First-principles data

graphite (C) (P63/mmc), -1% biaxial strain in the (0001) plane; optB88-vdW; atomic volume 8 Å³/atom [experiment: unstrained C (P63/mmc): volume = 8.82 Å³/atom (diffraction)]
ordered Mg0.5Zn0.5S0.75Se0.25 (P3m1, No. 156), (0001) biaxial strain, ε = +0.8%; SevenNet-l3i5+D3(BJ) (machine-learned potential); atomic volume 22 Å³/atom
LiPtCdGa (F-43m, No. 216); PET-OMAD-S (machine-learned potential); atomic volume 15 Å³/atom
cubic RbPbBr3; r2SCAN; atomic volume 42 Å³/atom
RhCo (R-3m, No. 166), +2% uniaxial deformation along [11-20]; PBE; atomic volume 13 Å³/atom
Ta5NbN6 (P-6, No. 174), -1.2% uniaxial deformation along [11-20]; PET-OMAD-S (machine-learned potential); atomic volume 11 Å³/atom
MoSTe (R3m, No. 160), (0001) biaxial strain, ε = -2.4%; LDA; atomic volume 19 Å³/atom
Ti2CN (P4/mmm, No. 123), +0.8% uniaxial deformation along [100]; GFN1-xTB (tight binding); atomic volume 10 Å³/atom
ordered In0.125Ga0.5Al0.375Sb (R3m, No. 160), P = 2 GPa; CHGNet 0.3.0 (machine-learned potential); atomic volume 29 Å³/atom
TiGeSi (F222, No. 22), -1.5% uniaxial deformation along [001]; PET-OMat-S (machine-learned potential); atomic volume 15 Å³/atom
Al4SbAs3 (P-43m), +1.5% biaxial strain in the (001) plane; PBEsol; atomic volume 25 Å³/atom
AsGa2AlP4 (P-4m2, No. 115); MACE-MPA-0 (machine-learned potential); atomic volume 22 Å³/atom
hexagonal WO3 (P6/mmm, No. 191), P = 10 GPa; PBEsol; atomic volume 14 Å³/atom [experiment: WO3 (P6/mmm) at ambient pressure: volume = 14.99 Å³/atom (diffraction)]
Co2B (I4/mcm, No. 140), (001) biaxial strain, ε = -1.5%; PET-OMat-S (machine-learned potential); atomic volume 9 Å³/atom [experiment: unstrained Co2B (I4/mcm): volume = 8.85 Å³/atom (diffraction)]
alpha-MnTe (P6_3/mmc, No. 194); PBEsol; atomic volume 21 Å³/atom [experiment: volume = 26.62 Å³/atom (diffraction)]
Bi2TiAlO6 (P4/mmm, No. 123); PBE; atomic volume 12 Å³/atom